Calculated properties

According to MACE-MPA-0 (machine-learned potential), PdNiAu2Sn4 (space group P-3m1) (+1.2% biaxial strain in the (0001) plane) has a total energy per atom referenced to zero strain of 2.764 meV per atom and an average in-plane stress (σ_xx + σ_yy)/2 (tensile > 0) of 1.717 GPa.
According to PBEsol, SrMg (space group Pm-3m) has an average volume per atom of 35 Å3/atom.
At the RPBE level, Ga3PAs2 (space group P3m1) (+2.25% shear, axes [0001] and [1-100]) shows a m_h* (harmonic average over directions) of 0.111 m₀.
According to PBEsol, PtAgCu2 (space group Pmm2) has a mass density of 12.88 g/cm3, a mean NN distance of 2.629 angstrom, a lattice parameter a of 2.767 angstrom, a unit-cell edge length b of 4.252 angstrom, a lattice constant c of 4.713 angstrom and an average Pt-site bond length (12 nearest neighbors) of 2.685 angstrom.
At the PET-OMat-S (machine-learned potential) level, L12 ScAl3 (space group Pm-3m) (+1.5% biaxial strain in the (001) plane, other dimensions held) shows a total energy per atom referenced to zero strain of 4.725 meV per atom and an average in-plane stress (σ_xx + σ_yy)/2 (tensile > 0) of 2.841 GPa.
At the r2SCAN level, RbBSe3 (space group P21/c) (under biaxial strain of +1.6% in the (100) plane, other dimensions fixed) shows a m_h* (harmonic average over directions) of 1.354 m₀, a total energy per atom referenced to zero strain of 2.035 meV per atom and an average in-plane stress (σ_xx + σ_yy)/2 (tensile > 0) of 0.746 GPa.
According to PBEsol, EuZnAlP2 (space group Cm) has a total magnetic moment per atom of 1.4 μ_B/atom.
According to vdW-DF-C09, LuYIn4Ga2 (space group Pmm2) has a density of states N(E) averaged over approximately E_F ± 0.2 eV of 0.395 states/eV per atom.
In experiments on Si (diamond-type), the band gap is 1.1 eV (indirect). At the vdW-DF-C09 level, 4H-Si (space group P63/mmc) shows a calculated bandgap energy of 0.5 eV.
At the LDA level, InGaN2 (space group P3m1) shows a lowest ω_opt(Γ) (< 0 if imaginary) of 102.6 cm-1.
At the PET-OMAD-S (machine-learned potential) level, Pb4C3Ge (space group Amm2) (remark: without LO-TO splitting) shows a maximum zone-center phonon frequency (no LO-TO splitting) of 476 cm-1.
According to PBE, Y3Sc2InN6 (space group Pm) (+3.6% shear strain between [100] and [010]) has a calculated E_g^dir of 0.496 eV.
According to r2SCAN, TaNb3P4 (space group Pmm2) (+1.2% biaxial strain in the (010) plane) has a total energy per atom referenced to zero strain of 4.512 meV per atom and an average in-plane stress (σ_xx + σ_yy)/2 (tensile > 0) of 3.860 GPa.
According to PBEsol, Pb2OF5 (space group C2/m) (lattice parameters set to Sn2OF5 values) has a m_e* of 0.53 m₀.
At the PBEsol level, a sheet of HfSn3Se8 (+2% biaxial strain in its plane) shows a CBM depth below vacuum of 5.9 eV.
At the PBE level, CaF2 (space group Fm-3m) (-1% biaxial strain in the (001) plane) shows a m_e* of 0.55 m₀.
At the PBE+D3(BJ) level, NbSTe (space group P-6m2) shows a density of states N(E) averaged over approximately E_F ± 0.2 eV of 1.160 states/eV per atom, an elastic stiffness constant C11 of 60.99 GPa, an elastic stiffness constant C12 of 68.20 GPa, an elastic stiffness constant C13 of 24.72 GPa, an elastic stiffness constant C33 of 71.07 GPa and an elastic stiffness constant C44 of 13.11 GPa.
According to EAM (force field), Pd2AuAg (space group Pmm2) (remark: without LO-TO splitting) has a maximum zone-center phonon frequency (no LO-TO splitting) of 182 cm-1.
At the PBE level, GaAlO3 (space group R3c) (under biaxial strain of -3% in the (0001) plane, other dimensions fixed) (remark: doubtful) shows an average in-plane stress (σ_xx + σ_yy)/2 (tensile > 0) of -19.09 GPa.
According to PBEsol, CaCu2SnSe4 (space group I-4) (remark: doubtful: the gap is so narrow that the bands may be crossed or inverted) has a calculated bandgap energy of 0.0 eV.
At the MACE-MPA-0+D3(BJ) (machine-learned potential) level, La4Y2O9 (space group C2/m) (biaxially strained by -2.25% in the (100) plane) shows a total energy per atom referenced to zero strain of 8.154 meV per atom and an average in-plane stress (σ_xx + σ_yy)/2 (tensile > 0) of -4.152 GPa.
At the PBE level, Ag (space group Fm-3m) (+3.6% uniaxial strain along [110], other dimensions held) shows a mean NN distance of 2.933 angstrom, a shortest Ag–neighbor distance in the first coordination shell of 2.933 angstrom and a maximum distance from Ag to its first-shell neighbors of 3.039 angstrom.
According to PBEsol, PbZr3O4H6 (space group Fm-3m) (at 12 GPa) has a calculated bandgap energy of 1.3 eV.
According to r2SCAN, Hf2ZrNiSi4 (space group Pm) has a mass density of 7.900 g/cm3, a mean NN distance of 2.475 angstrom, a lattice parameter a of 5.104 angstrom, a unit-cell edge length b of 3.752 angstrom, a lattice constant c of 6.901 angstrom and an angle β between the conventional lattice vectors a and c of 99.94 °.
At the PBEsol level, In2GaTe2Se (space group Immm) (+1.5% uniaxial strain along [010]) shows a density of states N(E) averaged over approximately E_F ± 0.2 eV of 0.349 states/eV per atom, a total energy per atom referenced to zero strain of 1.439 meV per atom and a σ_uniaxial (tensile > 0) of 1.075 GPa.
At the EAM (force field) level, Fe2Au3Ni3 (space group P-4m2) shows an average volume per atom of 13 Å3/atom.
According to PBEsol, Sr3PSb (space group Pmm2) (remark: doubtful: the gap is so narrow that the bands may be inverted) has a m_h* (harmonic average over directions) of 0.456 m₀.
According to r2SCAN+rVV10, Cs2HF (space group R-3m) has a calculated E_g^dir of 3.770 eV.
In experiments on MgZnO2 (alloy, P63mc), the band gap is 4.5 eV (film). At the HSE06@PBE level, MgZnO2 (space group P3m1) shows a calculated E_g^dir of 3.297 eV.
As measured, unstrained LiTaO3 (R3c) has a band gap of 4.8 eV. At the PW91 level, ferroelectric LiTaO3 (space group R3c) (+1.5% uniaxial strain along [11-20]) shows a calculated bandgap energy of 3.7 eV.
According to PBEsol, Pb2HfNbO6 (space group P4mm) has a density of states N(E) averaged over approximately E_F ± 0.2 eV of 0.446 states/eV per atom and a total energy with respect to the P4/mmm structure of 5.58 meV per atom.
According to PBE, Rb5Cl3Br2 (space group Immm) (remark: doubtful) has a m_h* (harmonic average over directions) of 1.981 m₀.